GGA-PBEsol gives TiSnBa₂O₆ in I4/mmm, No. 139 (fixed Pb₂SnTiO₆ cell) a calculated band gap of 3.15 eV. GGA-PBE predicts that a two-dimensional (2D) nanosheet of ScAsSe₂Te (remark: doubtful) has an electron affinity of 4.31 eV. SevenNet-0 (machine-learned potential) predicts that PrYO2F2 in R3m (remark: without LO-TO splitting) has a highest zone-center phonon frequency of 440 cm⁻¹. GGA-PBEsol gives Sn₂CaBaO₆ in Fm-3m, No. 225 (fixed BaCaTi₂O₆ cell) a Poisson's ratio (Hill average) of 0.294, a longitudinal speed of sound in a polycrystal of 7.876 km/s, a transverse speed of sound in a polycrystal of 4.256 km/s and an elastic Debye temperature of 617.0 K. GGA-PBEsol gives dhcp Al (+3% equibiaxial strain in (0001)) a density of states within about 0.2 eV of the Fermi level of 0.417 states/eV per atom, a mean Fermi velocity of 12.73 10⁵ m/s, an energy relative to the unstrained cell of 12.77 meV/atom and a mean in-plane stress, positive in tension of 3.337 GPa. GGA-PBEsol predicts that SnCuNi₂ in Ama2, No. 40 (+1.2% equibiaxial strain in (001)) has a calculated band gap of 0.00 eV. MACE-MPA-0+D3(BJ) (machine-learned potential) gives TiO2 in Pnma a volume of 17.0 Å³ per atom. As measured, TiO2 (P42/mnm) has a volume of 10.39 Å³/atom (diffraction). GGA-PBE gives K₂Te in Fm-3m, No. 225 a volume of 46.6 Å³ per atom. Experiment gives K2Te (Fm-3m) a volume of 45.15 Å³/atom (diffraction).